We ran GGA-PBEsol on WPt2Co [Cmcm] (at 2 GPa) and found that its lattice parameter a is 5.325 Å, its lattice parameter b is 9.447 Å, its unit-cell parameter c is 4.376 Å, its density is 19.10 g/cm3, its average nearest-neighbour interatomic distance is 2.625 Å and its minimum distance from W to its nearest neighbors is 2.625 Å. When Mg1 O6 Si2 Sn1 [R-3] (ordered, space group R3, 75% unlike pairs) is calculated with rev-vdW-DF2, the calculated VBM–CBM gap is 2.47 eV. When Pd3S [Cmcm] (+2% biaxial strain in the (010) plane, other dimensions held) is calculated with r2SCAN-L, the density of states within about 0.2 eV of the Fermi energy is 0.426 states/eV per atom. We ran HSE on Cd1 Pb6 Se8 Sn1 [P2/m] (ε_[100] = -0.5%, uniaxial) and found that its longest Se–X distance (X = first-shell neighbor) is 3.170 Å and its mean ε$_{trans}$ is 0.160 %. When Be1 Hg2 Mg2 S8 Zn3 [Pm] is calculated with r²SCAN, the m$_{h}$* (harmonic average over directions) is 0.576 m_0 and the median optical transition energy E$_{med}$ is 6.555 eV. When Cs2NaFeClF5 [I4mm] is calculated with DD-r2SCANH, the largest on-site spin moment is 4.440 μB. When O8 Ti3 W1 [Immm] is calculated with r²SCAN, the density is 5.900 g/cm3, the average nearest-neighbour interatomic distance is 1.960 Å, the lattice parameter a is 5.927 Å, the lattice parameter b is 6.528 Å, the unit-cell parameter c is 6.626 Å and the mean bond length between the W site and its 6 nearest neighbours is 1.970 Å. When Al5 Ga1 Ir6 [Cmmm] (cell parameters taken from Co$_{6}$GaAl$_{5}$) is calculated with r²SCAN, the calculated VBM–CBM gap is 0.00 eV. We ran HISS+SOC on Br1 Cs2 I5 K4 [Amm2] ([001]–[010] shear strain: +1.8%) and found that its calculated min. direct gap is 4.833 eV, its m$_{h}$* (harmonic average over directions) is 1.018 m_0, its strain energy E$_{s}$ is 0.080 meV atom⁻¹ and its shearing stress is 0.051 GPa. We ran GGA-PBEsol on brannerite-type ZnV$_{2}$O$_{6}$ [C2/m] and found that its density is 4.476 g/cm3, its average nearest-neighbour interatomic distance is 1.746 Å, its lattice parameter a is 9.248 Å, its lattice parameter b is 3.491 Å, its unit-cell parameter c is 6.546 Å and its conventional-cell β is 112.4 degrees. In experiments on it, a = 9.265, b = 3.524, c = 6.589 Å (monoclinic ambient phase, 300 K, powder XRD, on the paper's own axes). In experiments on ZnV2O6 (C2), the density is 4350 kg/m³. When N8 Pb3 Si3 [P-6] (biaxially strained by +0.8% in the (0001) plane) is calculated with MS1, the volume per atom is 14.1 Å³/atom. We ran HSE on Eu1 Pd2 Si2 [P4/nmm] and found that its heat of formation is -0.83 eV per atom. When As1 Bi2 Se2 [C2/m] (at 8 GPa) is calculated with r2SCAN+D3(BJ), the longest Bi–X distance (X = first-shell neighbor) is 2.992 Å and the volumetric change is -13.41 %. When Zr4Se5S3 [Pm] is calculated with optB86b-vdW, the calculated min. direct gap is 0.469 eV. We ran r2SCAN+SOC on L10 NiFe ([001]–[110] shear strain: +4.5%) and found that its density of states within about 0.2 eV of the Fermi energy is 0.566 states/eV per atom, its largest on-site spin moment is 2.854 μB and its maximum absolute m$_{orb}$ over all atomic sites is 0.041 μB. Measurements on unstrained NiFe (alloy, Fm-3m) find an ordered moment of 2.6 μB (for Fe, neutron diffuse scattering). When Al1 Ni1 Pd1 Si1 Sr1 [Pma2] is calculated with MACE-MPA-0 (machine-learned potential) (remark: without LO-TO splitting), the top zone-centre optical mode is 276 cm-1. We ran PET-OMat-S (machine-learned potential) on N6 Sr1 [P2$_{1}$/m] and found that its G$_{VRH}$ is 14.47 GPa, its VRH-averaged elastic modulus E is 38.42 GPa, its Poisson's ratio (Voigt–Reuss–Hill average) is 0.328, its longitudinal wave speed c$_{L}$ in a polycrystal is 4.538 km s⁻¹, its speed of sound (shear waves, polycrystal) is 2.298 km s⁻¹ and its Debye temperature from elastic constants is 311.9 K. We ran PBE0 on Br2 Cr2 O1 S1 [Pmmn] (at 0.5 GPa) and found that its net spin moment is 1.00 μB/atom. We ran WC on Ge3 Mg6 Si1 [Imma] and found that its density of states within about 0.4 eV of the Fermi energy is 0.298 states/eV per atom. When Ge3 Se2 Sn1 Te2 [P4mm] (ε_[110] = +0.8%, uniaxial) is calculated with r²SCAN, the calculated VBM–CBM gap is 0.45 eV. We ran HSE on F3 O3 Tl3 W1 [R3] (at 2 GPa) and found that its calculated min. direct gap is 4.688 eV and its m$_{h}$* (harmonic average over directions) is 2.480 m_0. We ran r²SCAN on YMnFeSi2 [F222] (at 3 GPa) and found that its net spin moment is 0.64 μB/atom. When Hg3Zn4Te7 [R3m] (-1.5% biaxial strain in the (0001) plane) is calculated with Stillinger-Weber (force field), the strain energy E$_{s}$ is 3.641 meV atom⁻¹ and the average in-plane normal stress (+ tensile, − compressive) is -1.241 GPa. When Ge1 I1 O6 Sc1 [P312] (cell parameters taken from ScPbIO$_{6}$) is calculated with HSE, the strong-absorption onset (α = 10 μm⁻¹) is 3.909 eV, the 589 nm reflectivity is 12.97 %, the refractive index at 589 nm is 2.126, the k at 589 nm is 0.000, the refractive index at 193 nm is 2.170 and the k at 193 nm is 1.014.